Computed values

## Ag<sub>3</sub>SbO<sub>4</sub> (space group P-43n, No. 218)
PBEsol results
mean atomic volume: 15.1 Å³ per atom

## 2H-Ge
SCAN results
mean atomic volume: 22.6 Å³ per atom
experimental value: Ge (Fd-3m): volume = 22.64 Å³/atom (298 K, diffraction)

## InS (space group Fm-3m, No. 225)
PBE+D3(BJ) results
mean atomic volume: 22.2 Å³ per atom
experimental value: InS (Pnnm): volume = 23.29 Å³/atom (diffraction)

## Cr<sub>2</sub>CoGa (space group Fm-3m, No. 225), at 6 GPa
SevenNet-l3i5 (machine-learned potential) results
mean atomic volume: 12.0 Å³ per atom